Calculated properties

[r2SCAN+D3] Be [P63/mmc]: isotropic shear modulus = 176 GPa, isotropic Young's modulus = 364 GPa, isotropic Poisson's ratio = 0.0329, elastic constant C11 = 346 GPa, elastic constant C12 = 28.2 GPa, elastic constant C13 = -0.2 GPa; vs expt.: shear modulus 147 GPa, Young's modulus 287 GPa (293 K), Poisson's ratio 0.05 (hexagonal), C11 292 GPa (hcp, 298 K), C12 26.7 GPa (single crystal, 298 K, adiabatic), C13 14 GPa (single crystal, 300 K)
[r2SCAN+rVV10] brownmillerite-type Sr2Co2O5 [Ima2]: bulk modulus = 114 GPa